First-principles data

[GGA-PBEsol] MoNb6Ru in I4/mmm: D(E) averaged from about 0.2 eV below to about 0.2 eV above E_F = 0.628 states/eV per atom
[r²SCAN] NbZn2Co in P4/mmm (remark: without LO-TO splitting): maximum zone-center phonon frequency (no LO-TO splitting) = 290 cm⁻¹
[PET-OMat-S (machine-learned potential)] rhombohedral Bi in R-3m, +0.75% uniaxial strain along [11-20]: E_strained − E_unstrained = 0.280 meV per atom, uniaxial stress (tension positive) = 0.342 GPa
[MS2] ordered Cs2AgP0.5As0.5 in Amm2, -0.8% biaxial strain in the (100) plane: calculated band gap E_g = 1.2 eV
[r²SCAN+D3(BJ)] O (oxygen) in P4_2/mnm, at 8 GPa: highest spin magnetic moment among all atomic sites = 0.831 Bohr magnetons, 50th-percentile optical transition energy = 15.12 eV
[rev-vdW-DF2] Na2O6RuSc in P4/mmm, P4/mmm order with 33% unlike pairs (remark: doubtful: it includes the strain energy of another functional's geometry): energy relative to the Fm-3m ordering = 146.9 meV per atom
[r²SCAN] ordered IrRh2Al1.5Ga1.5 in Pmmm, +2.4% uniaxial strain along [100]: unit-cell parameter a = 3.069 Å, cell length b = 5.927 Å, lattice constant c = 8.908 Å, ρ = 11.13 g cm⁻³, mean nearest-neighbor separation = 2.592 Å, minimum first-shell coordination distance d_min of Al = 2.589 Å
[vdW-DF3-opt2] NNbO2Sr in Ima2: mean atomic volume = 13 Å³ per atom
[r²SCAN] N4Nb2TaV in Pmm2: largest V–ligand distance in the first coordination shell = 2.168 Å
[PET-OMat-S (machine-learned potential)] L12 AgCu3 (remark: without LO-TO splitting): maximum zone-center phonon frequency (no LO-TO splitting) = 215 cm⁻¹
[DD-RSH-CAM] Mg2CdHgTe4 in I-4, +3% biaxial strain in the (001) plane, other dimensions held: calculated smallest direct gap = 1.756 eV
[HSE06+D3(BJ)] CSe2 in Cmce: calculated smallest direct gap = 2.866 eV, 50th-percentile optical transition energy = 4.323 eV
[r²SCAN] BiTiZr6 in P-3: D(E) averaged from about 0.4 eV below to about 0.4 eV above E_F = 1.286 states/eV per atom, energy relative to the Pm-3 ordering = -0.682 meV per atom
[r²SCAN] CGaV3 in Cmcm, at 6 GPa (remark: doubtful: two programs disagree under PBEsol): optical reflectance for 589 nm light = 52.39 %, 589 nm extinction coefficient = 3.035, 193 nm extinction coefficient = 2.376
[r²SCAN] MoPd in Pmma: D(E) averaged from about 0.2 eV below to about 0.2 eV above E_F = 0.758 states/eV per atom, ⟨v_F⟩ = 3.862 10⁵ m/s
[HSE] GaRhZr in Pnma (remark: without LO-TO splitting): maximum zone-center phonon frequency (no LO-TO splitting) = 276 cm⁻¹
[LDA] Al2MgSe4 in Ima2, Ima2 order (remark: doubtful: it includes the strain energy of another functional's geometry): energy relative to the P-42m ordering = 27.27 meV per atom
[EV93] C6H12CuN2O8 in P-1: total magnetic moment per atom = 0.0 Bohr magnetons per atom
[DD-RSH-CAM] CS14 in R-3m: calculated band gap E_g = 4.7 eV
[rVV10] Br4Xe in I4/m, at 4 GPa: D(E) averaged from about 0.2 eV below to about 0.2 eV above E_F = 0.205 states/eV per atom, G_Hill = 16.71 GPa, polycrystalline Young's modulus (Hill) = 43.59 GPa, elastic stiffness constant C11 = 86.37 GPa, elastic stiffness constant C12 = 35.85 GPa, elastic stiffness constant C13 = 11.97 GPa
[GGA-PBEsol] PbSe5Zn4 in I-4m2: formation enthalpy = -0.5 eV per atom
[HSE06+D3(BJ)] C24H16 in P2_1, at 8 GPa: calculated smallest direct gap = 0.661 eV, hole effective mass (harmonic mean over directions) = 1.022 mₑ; vs experiment: C24H16 (P21): optical gap 2.21 eV (film, UV-vis absorption onset)
[LDA] HfTaSnTe6 in P3m1, +2% uniaxial strain along [11-20]: calculated band gap E_g = 0.0 eV
[GGA-PBEsol] GeMnZr in I4/mmm, +2.25% uniaxial strain along [001], other dimensions held: E_strained − E_unstrained = 6.130 meV per atom, uniaxial stress (tension positive) = 5.535 GPa